Computed values

diamond cubic silicon by HSE06 -> computed direct band gap 3.363 eV [expt.: smallest direct gap = 3.4 eV (298 K, at Γ)]
TlCdRhF$_6$ (No. 149) by r2SCANh -> computed direct band gap 3.714 eV
spinel cadmium indate, +2.4% biaxial strain in the (111) plane, other dimensions held by HSE06 -> computed direct band gap 2.360 eV, E(ε) − E(0) 16.08 meV per atom, average in-plane stress (σ$_{xx}$ + σ$_{yy}$)/2 (tensile > 0) 7.346 GPa
Sc3In3AlN7 (R3m) by GW (G0W0@r2SCAN) -> computed direct band gap 2.837 eV
Sr$_4$SbBiO (No. 107) by r2SCAN+D3(BJ)-ATM -> computed direct band gap 1.441 eV
Cs5CuO2Te (P4/mmm), at 0.5 GPa by HSE06 -> computed direct band gap 1.960 eV
AuAl3As2Se2 (P-4m2) by HSE06 -> computed direct band gap 1.506 eV
In$_2$GaP$_3$ (No. 119), -1.5% biaxial strain in the (001) plane by LDA -> computed direct band gap 0.832 eV
LiH (R3m), -4.5% biaxial strain in the (0001) plane, other dimensions held by HSE06 -> computed direct band gap 4.293 eV, E(ε) − E(0) 12.83 meV per atom, average in-plane stress (σ$_{xx}$ + σ$_{yy}$)/2 (tensile > 0) -6.170 GPa
BiSBr (P63mc) by HSE06+D3(BJ) -> computed direct band gap 2.421 eV [expt.: BiSBr (Pnma): smallest direct gap = 2.03 eV (film, photothermal deflection spectroscopy)]
ZnGa$_2$SiAs$_4$ (No. 121), -1% biaxial strain in the (100) plane by OFR2 -> computed direct band gap 1.092 eV
ordered NaAlS$_{0.5}$Te$_{0.5}$Se (No. 5) by HSE06 -> computed direct band gap 3.674 eV, hole eff. mass (directional harmonic avg.) 1.329 m_0
thortveitite (Sc2Si2O7) (C2/m) by DD-r2SCANH -> computed direct band gap 8.264 eV
perovskite KMgF3 (Pm-3m), +2.25% shear strain between [001] and [110] by HSEsol -> computed direct band gap 9.813 eV, E(ε) − E(0) 0.990 meV per atom, stress in shear 1.128 GPa
Ca$_2$MgNP (No. 123) by r2SCAN0+SOC -> computed direct band gap 1.238 eV
BaIn$_2$Te$_4$ (No. 66) by GGA-PBEsol -> computed direct band gap 1.018 eV